AlBN2 in P-4m2, ε_biax = +2% in the (110) plane, all other strains zero; optB88-vdW; calculated Eg^dir: 3.228 eV
MgO in Fm-3m; DFT-PBEsol (remark: without LO-TO splitting); maximum zone-center phonon frequency (no LO-TO splitting): 386 cm^-1 [measured: highest zone-centre phonon 396.5 cm⁻¹ (rocksalt, single crystal, 295 K, infrared reflectance)]
ScGaAlN3 in P3m1; DFT-PBEsol; incompressibility: 231 GPa
B2 IrAl in Pm-3m, at 2.5 GPa; DFT-PBEsol (remark: without LO-TO splitting); maximum zone-center phonon frequency (no LO-TO splitting): 301 cm^-1
w-BN in P63mc, -2% biaxial strain in the (10-10) plane; DFT-PBEsol; atomic volume: 5.7 Å^3/atom [measured: unstrained BN (F-43m): volume 5.91 Å³/atom (diffraction)]
B2 MgTl in Pm-3m; DFT-PBEsol (remark: without LO-TO splitting); maximum zone-center phonon frequency (no LO-TO splitting): 149 cm^-1
Ag in Fm-3m, ε_biax = +1.5% in the (001) plane, all other strains zero; DFT (LDA); density of electronic states g(E) within roughly 0.2 eV on either side of the Fermi level: 0.257 states/eV per atom; average vF: 14.59 10⁵ m/s; Drude plasma energy ħω_p averaged over directions: 9.326 eV; ωp (basal plane): 9.328 eV; unscreened plasma frequency along c: 9.323 eV; (ρλ)_avg over directions: 8.345 10⁻¹⁶ Ω m² [measured: unstrained Ag (Fm-3m): plasma energy 8.9 eV (Drude fit to optical data), plasma energy 9.1 eV (Drude model parameter)]
antifluorite Mg2Sn in Fm-3m; WC+SOC; calculated VBM–CBM gap: 0.00 eV [measured: band gap 0.33 eV (C1)]
CaMg3S4 in Pm-3m; DFT-PBEsol; atomic volume: 18.8 Å^3/atom
IrO2 in P42/mnm, -2.4% biaxial strain in the (001) plane; DFT-PBEsol; strain component in the direction normal to (001): 1.517 %
AlB2N2P in P3m1, -3% biaxial strain in the (0001) plane; MACE-MPA-0 (machine-learned potential); elastic strain energy: 22.26 meV/atom; average in-plane stress (σxx + σyy)/2 (tensile > 0): -12.74 GPa
chalcopyrite AgInTe2; PET-OMAD-S (machine-learned potential); Hill-averaged shear modulus GH: 16.06 GPa; Young's modulus (Voigt–Reuss–Hill average): 42.51 GPa; C11: 53.20 GPa; C12: 33.62 GPa; C13: 33.41 GPa; C33: 53.67 GPa
hcp Ti, at p = 15 GPa; MEAM (force field) (remark: without LO-TO splitting); maximum zone-center phonon frequency (no LO-TO splitting): 311 cm^-1
NbMo in P4/nmm, 2 + 2 superlattice; DFT-PBEsol; incompressibility: 232 GPa
ZrMoN2 in P-6m2; SevenNet-l3i5 (machine-learned potential); Hill-averaged shear modulus GH: 95.78 GPa; Young's modulus (Voigt–Reuss–Hill average): 260.1 GPa; C11: 379.3 GPa; C12: 215.6 GPa; C13: 279.2 GPa; C33: 525.9 GPa
Rb4IBr3 in Pm-3m; PET-OMAD-S (machine-learned potential); transverse sound velocity vt of the polycrystalline aggregate: 1.365 km s⁻¹; θD^el: 130.0 K
InAuCuSb in P3m1; DFT-PBEsol (remark: without LO-TO splitting); maximum zone-center phonon frequency (no LO-TO splitting): 208 cm^-1
InAl2P2As in I-4m2, biaxial ε∥ = -1.5%, (001) plane; PET-OMAD-S (machine-learned potential); elastic strain energy: 3.190 meV/atom; average in-plane stress (σxx + σyy)/2 (tensile > 0): -1.513 GPa
D022 TiAl3, +2% uniaxial deformation along [110]; DFT-r2SCAN; atomic volume: 15.9 Å^3/atom
RhNiTi2 in P4/mmm, on the lattice of RhNiAl2; DFT-PBEsol; average nearest-neighbor distance ⟨dNN⟩: 2.510 angstrom; ⟨d⟩ from the Ti site to its 14 NNs: 2.699 angstrom
CsCl-type RuTi; DFT-r2SCAN; enthalpy of formation: -0.85 eV per atom [measured: formation enthalpy -154 kJ/mol (by calorimetry)]
SrMg2N2 in P-3m1, ε_biax = +1.6% in the (0001) plane, all other strains zero; DFT (LDA) (remark: doubtful); electron effective mass: 0.20 m₀
W2IrPt in Pmm2; DFT-r2SCAN; enthalpy of formation: -0.28 eV per atom
rock-salt LaTe in Fm-3m, -3% biaxial strain in the (111) plane; DFT-PBEsol (remark: without LO-TO splitting); maximum zone-center phonon frequency (no LO-TO splitting): 164 cm^-1
Ir3Pt in P-6m2; DFT-PBEsol; calculated VBM–CBM gap: 0.00 eV
antifluorite Na2S in Fm-3m; DFT-PBEsol; Poisson's ratio (Voigt–Reuss–Hill average): 0.242; polycrystalline longitudinal elastic wave velocity vl: 5.354 km s⁻¹; transverse sound velocity vt of the polycrystalline aggregate: 3.122 km s⁻¹; θD^el: 362.6 K
Ti2HfCN2 in P3m1; DFT-PBEsol (remark: without LO-TO splitting); maximum zone-center phonon frequency (no LO-TO splitting): 648 cm^-1
PbAl2C2 in P-3m1; SevenNet-l3i5 (machine-learned potential); incompressibility: 107 GPa
SrCd in Pm-3m, shear strain of +2.25% between the [001] and [110] directions; DFT-PBE; density of electronic states g(E) within roughly 0.2 eV on either side of the Fermi level: 0.686 states/eV per atom; average vF: 5.744 10⁵ m/s
zinc-blende BeTe, -1% uniaxial deformation along [111]; RPBE+D3; electron effective mass: 0.29 m₀
alpha-GeTe in R3m; DFT-PBE; atomic volume: 28.4 Å^3/atom [measured: GeTe (Fm-3m): volume 27.16 Å³/atom (diffraction)]
WMoGe2Si2 in P4/mmm; DFT-r2SCAN; resistivity–mean free path product in the basal plane: 60.01 10⁻¹⁶ Ω m²; ρ0λ along c: 47.34 10⁻¹⁶ Ω m²; Poisson's ratio (Voigt–Reuss–Hill average): 0.162; polycrystalline longitudinal elastic wave velocity vl: 6.847 km s⁻¹; transverse sound velocity vt of the polycrystalline aggregate: 4.347 km s⁻¹; θD^el: 587.7 K